With MS2, we obtain for cubic Pb2ScNbO6 [Fm-3m] an average electron effective mass of 0.26 m0.
Calculations on hexagonal Al₃Ga₂PdZn₃ [P-62m] with r2SCAN-L yield a ΔH_f of -0.10 eV per atom.
With DFT-HSE06, we obtain for rhombohedral SrPbPBr [R3m] (+1% uniaxial strain parallel to [1-100]) a computed bandgap of 1.95 eV.
With DFT-HSE06, we obtain for FeSn4 [P4/mcc] (+0.5% biaxial strain in the (001) plane) a density of electronic states g(E) within roughly 0.2 eV on either side of the Fermi level of 0.135 states/eV per atom.
Calculations on tetragonal CuUAs₂ [P4/nmm] (under biaxial strain of +1% in the (001) plane) with DFT-HSE06 yield a computed bandgap of 0.00 eV.
With DFT-PBEsol, we obtain for triclinic NbTaCN [P-1] a volume of 10.8 Å3/atom.
With DFT-PBEsol, we obtain for β-CuCNS [R3m] (+1.6% uniaxial strain along [11-20]) a volume of 16.7 Å3/atom. Experiment gives unstrained CuCNS (Pbca) a volume of 16.53 Å³/atom (diffraction).
Calculations on monoclinic Al₇P₆Sb [Cm] with BEEF-vdW (remark: doubtful) yield an average electron effective mass of 0.35 m0.
Calculations on monoclinic C₃H₆S [P2₁/c] with DFT (LDA) (remark: doubtful: it includes the strain energy of another functional's geometry) yield a ΔH_f of -0.10 eV per atom.
With DFT-PBEsol, we obtain for MnNi3S4 [P-43m] a density of electronic states g(E) within roughly 0.2 eV on either side of the Fermi level of 0.523 states/eV per atom.
Calculations on hexagonal Co₇Mn [P-6m2] with DFT-PBEsol (remark: doubtful) yield a density of electronic states g(E) within roughly 0.2 eV on either side of the Fermi level of 0.936 states/eV per atom, a near-E_F spin polarization of -35.53 %, a Hill-averaged shear modulus G_H of 128.9 GPa, a Young's modulus E in the Hill approximation of 325.2 GPa, an elastic modulus C11 of 409.4 GPa and an elastic modulus C12 of 158.1 GPa.
Calculations on monoclinic NiPdFeV [P2/m] with SevenNet-0 (machine-learned potential) yield a min. optical phonon freq. at Γ (imag. as negative) of 35.44 cm^-1.
Calculations on Sc2MnCuSn4 [Amm2] (on the lattice of Sc2MnCuGa4) with DFT-PBEsol yield a density of electronic states g(E) within roughly 0.2 eV on either side of the Fermi level of 0.439 states/eV per atom.
With PET-MAD-S 1.6 (machine-learned potential), we obtain for orthorhombic Cd₃Ti₅ [Cmmm] a min. optical phonon freq. at Γ (imag. as negative) of 90.90 cm^-1.
Calculations on cubic BiIn₃Ag₁₂ [Im-3m] with MS1 (remark: doubtful: the k-mesh, or the interpolation on it, may be too coarse) yield a density of electronic states g(E) within roughly 0.4 eV on either side of the Fermi level of 0.298 states/eV per atom.
With DFT-HSE06, we obtain for monoclinic ordered Hg₀.₅Zn₀.₅S₀.₅Se₀.₅ [P2/m] (remark: doubtful: it includes the strain energy of another functional's geometry) a ΔH_f of -0.26 eV per atom.